With r²SCAN, we obtain for CaAu2Al (P6_3/mmc) an elastic constant (C11) of 151 GPa, an elastic constant (C12) of 72.7 GPa, an elastic constant (C13) of 40.9 GPa, an elastic constant (C33) of 63.8 GPa and an elastic constant (C44) of 37.9 GPa.
With r²SCAN, we obtain for Sr3BiGaO6 (P21/c) an elastic constant (C46) of 3.4 GPa.
With r²SCAN, we obtain for Pb2CdTeO6 (C2/c) an elastic constant (C44) of 41.4 GPa, an elastic constant (C55) of 31.6 GPa, an elastic constant (C66) of 40.5 GPa, an elastic constant (C15) of 2.1 GPa, an elastic constant (C25) of -0.4 GPa and an elastic constant (C35) of 2.6 GPa.
Calculations on Ba4CoRe2O12 (R-3m) with r2SCAN+U yield an elastic constant (C11) of 204 GPa, an elastic constant (C12) of 81.7 GPa, an elastic constant (C13) of 59.7 GPa, an elastic constant (C33) of 171 GPa, an elastic constant (C44) of 42.8 GPa and an elastic constant (C14) of 13.9 GPa.
Calculations on Sc5AgGa4 (P4/mmm) with r²SCAN yield an elastic constant (C11) of 107 GPa, an elastic constant (C12) of 69.4 GPa, an elastic constant (C13) of 77.8 GPa, an elastic constant (C33) of 103 GPa, an elastic constant (C44) of 70.5 GPa and an elastic constant (C66) of 65.5 GPa.
With r²SCAN, we obtain for Sr(NO2)2·H2O (P2_1) an elastic constant (C46) of -1.0 GPa.
With r²SCAN, we obtain for CaFe6Al6 (Immm) an elastic constant (C44) of 47.4 GPa, an elastic constant (C55) of 93.0 GPa and an elastic constant (C66) of 53.7 GPa.
With r²SCAN, we obtain for ErMo2SbO9 (C2/c) an elastic constant (C44) of 36.4 GPa, an elastic constant (C55) of 30.9 GPa, an elastic constant (C66) of 33.0 GPa, an elastic constant (C15) of -4.2 GPa, an elastic constant (C25) of -1.8 GPa and an elastic constant (C35) of -4.4 GPa.
With r²SCAN, we obtain for NiPd3Ge4 (Pm) an elastic constant (C11) of 207 GPa, an elastic constant (C12) of 126 GPa, an elastic constant (C13) of 102 GPa, an elastic constant (C22) of 166 GPa, an elastic constant (C23) of 118 GPa and an elastic constant (C33) of 193 GPa.
With r2SCAN+U, we obtain for Sr3Ni2O5 (Immm) an elastic constant (C44) of 87.9 GPa, an elastic constant (C55) of 55.0 GPa and an elastic constant (C66) of 63.4 GPa.
Calculations on Rb2MnS2 (Ibam) with r2SCAN+rVV10 yield an elastic constant (C44) of 3.9 GPa, an elastic constant (C55) of 14.5 GPa and an elastic constant (C66) of 6.3 GPa.
With r²SCAN, we obtain for AgAuO2 (P2_1/c) an elastic constant (C46) of -9.7 GPa.
With r2SCAN+rVV10, we obtain for CsSbS2 (P21/c) an elastic constant (C11) of 24.2 GPa, an elastic constant (C12) of 14.4 GPa, an elastic constant (C13) of 12.8 GPa, an elastic constant (C22) of 36.9 GPa, an elastic constant (C23) of 17.1 GPa and an elastic constant (C33) of 55.3 GPa.
With r²SCAN, we obtain for V6MnSi (Pm-3) an elastic constant (C11) of 328 GPa, an elastic constant (C12) of 94.3 GPa and an elastic constant (C44) of 99.0 GPa.
Calculations on NiP4O12 (C2/c) with r2SCAN+U yield an elastic constant (C44) of 37.9 GPa, an elastic constant (C55) of 30.3 GPa, an elastic constant (C66) of 39.0 GPa, an elastic constant (C15) of -15.5 GPa, an elastic constant (C25) of 1.3 GPa and an elastic constant (C35) of -6.5 GPa.
With r2SCAN+rVV10, we obtain for La6P5 (C2/m) an elastic constant (C44) of 49.2 GPa, an elastic constant (C55) of 50.0 GPa, an elastic constant (C66) of 37.4 GPa, an elastic constant (C15) of -16.6 GPa, an elastic constant (C25) of 16.1 GPa and an elastic constant (C35) of 0.2 GPa.
With r²SCAN, we obtain for CeSi3N5 (P2_12_12_1) an elastic constant (C44) of 102 GPa, an elastic constant (C55) of 98.5 GPa and an elastic constant (C66) of 127 GPa.
Calculations on TiFe4In (F-43m) with r²SCAN yield an elastic constant (C11) of 212 GPa, an elastic constant (C12) of 79.7 GPa and an elastic constant (C44) of 93.8 GPa.
With r²SCAN, we obtain for CaMoN3 (C2/m) an elastic constant (C44) of 59.0 GPa, an elastic constant (C55) of 55.6 GPa, an elastic constant (C66) of 53.6 GPa, an elastic constant (C15) of -15.9 GPa, an elastic constant (C25) of 3.5 GPa and an elastic constant (C35) of -1.4 GPa.
Calculations on Cu2ZnSiTe3S (Cm) with r²SCAN yield an elastic constant (C46) of -1.2 GPa.
Calculations on Ni2Rh2Zn (C2/m) with r²SCAN yield an elastic constant (C46) of -15.9 GPa.
Calculations on TlZnAsO4 (P2_1) with r²SCAN yield an elastic constant (C46) of 1.1 GPa.
Calculations on CdSnSbAs (Cc) with r2SCAN+rVV10 yield an elastic constant (C11) of 84.8 GPa, an elastic constant (C12) of 26.1 GPa, an elastic constant (C13) of 41.3 GPa, an elastic constant (C22) of 84.8 GPa, an elastic constant (C23) of 41.3 GPa and an elastic constant (C33) of 68.4 GPa.
With r²SCAN, we obtain for BaIrZn2 (Cmcm) an elastic constant (C44) of 15.1 GPa, an elastic constant (C55) of 33.5 GPa and an elastic constant (C66) of 14.4 GPa.
Calculations on Pd3B (Imm2) with r²SCAN yield an elastic constant (C44) of 42.0 GPa, an elastic constant (C55) of 12.6 GPa and an elastic constant (C66) of 54.9 GPa.
With r²SCAN, we obtain for CrCo2Ni6 (Fmmm) an elastic constant (C44) of 148 GPa, an elastic constant (C55) of 151 GPa and an elastic constant (C66) of 158 GPa.
With r²SCAN, we obtain for Sr2Zn3(PO4)2(TeO3)2 (P2_1/c) an elastic constant (C46) of -2.8 GPa.
Calculations on Cd2Sn2SbAs3 (C2) with r2SCAN+rVV10 yield an elastic constant (C11) of 85.1 GPa, an elastic constant (C12) of 43.6 GPa, an elastic constant (C13) of 32.9 GPa, an elastic constant (C22) of 73.3 GPa, an elastic constant (C23) of 43.9 GPa and an elastic constant (C33) of 86.2 GPa.
Calculations on Sr2Pt2Zn3 (C2/m) with r²SCAN yield an elastic constant (C46) of 3.1 GPa.
Calculations on rocksalt lithium chloride (Fm-3m) with r²SCAN yield an elastic constant (C11) of 60.7 GPa, an elastic constant (C12) of 21.9 GPa and an elastic constant (C44) of 27.4 GPa. In the lab, it shows a C11 of 49.27 GPa (B1, single crystal, 298 K, adiabatic), a C12 of 23.1 GPa (single crystal, 300 K) and a C44 of 24.6 GPa (single crystal, 300 K).
Calculations on Ni4Sb3Se5 (R3) with r²SCAN yield an elastic constant (C11) of 158 GPa, an elastic constant (C12) of 56.1 GPa, an elastic constant (C13) of 72.5 GPa, an elastic constant (C33) of 153 GPa, an elastic constant (C44) of 57.4 GPa and an elastic constant (C14) of 6.2 GPa.
Calculations on MgNi4Al3 (P4/mmm) with r²SCAN yield an elastic constant (C11) of 188 GPa, an elastic constant (C12) of 124 GPa, an elastic constant (C13) of 117 GPa, an elastic constant (C33) of 192 GPa, an elastic constant (C44) of 112 GPa and an elastic constant (C66) of 116 GPa.